Calculations on GeSi5C5Sn [R3] (ε_biax = +2% in the (0001) plane) with DFT (PBEsol) yield a volume of 13.3 Å³ per atom.

Calculations on Sc5YN6 [P-3m1] with DFT-LDA yield a volume of 11.4 Å³ per atom.

Calculations on VTi2ZrC4 [Pmmm] with GFN1-xTB (tight binding) yield a volume of 9.9 Å³ per atom.

Calculations on Ga3Co [P4_2/mnm] with DFT (PBEsol) yield a volume of 15.3 Å³ per atom. Experimentally, it has a volume of 15.64 Å³/atom (diffraction).

With DFT (PBEsol), we obtain for AlInScN3 [P3m1] (uniaxially strained by +0.75% along [11-20]) a volume of 10.7 Å³ per atom.

With MACE-MPA-0 (machine-learned potential), we obtain for CaHgSb [P-62m] a volume of 28.8 Å³ per atom.

Calculations on ordered Cd0.5Zn0.5O [Pmn2_1] with PET-OMAD-S (machine-learned potential) yield a volume of 13.7 Å³ per atom.

Calculations on CuCoAl2 [P4/mmm] (uniaxially strained by +1.6% along [110]) with MACE-MPA-0 (machine-learned potential) yield a volume of 12.4 Å³ per atom.

With LAK, we obtain for ordered Si0.5Ge0.5 [R-3m] (ε_biax = +3% in the (10-10) plane) a volume of 23.2 Å³ per atom.

Calculations on GeScSbS4 [I-4m2] with SevenNet-l3i5 (machine-learned potential) yield a volume of 22.1 Å³ per atom.

With DFT (PBEsol), we obtain for Hf3Ta2 [P3m1] a volume of 19.9 Å³ per atom.

With PBE+D3(BJ), we obtain for VFeS2Se2 [P-6m2] a volume of 17.3 Å³ per atom.

Calculations on 6H-SiC [P63mc] (started as P63mc) with Tersoff (force field) yield a volume of 10.1 Å³ per atom. When it is measured, the volume is 10.36 Å³/atom (6-layer polytype, diffraction).

With DFT (PBE), we obtain for InAu [Pm-3m] a volume of 21.5 Å³ per atom.

With DFT (PBEsol), we obtain for Laves phase Bi2K a volume of 35.2 Å³ per atom.

Calculations on LiCs2SbI6 [Fm-3m] (1.5 GPa) with DFT (PBEsol) yield a volume of 38.0 Å³ per atom.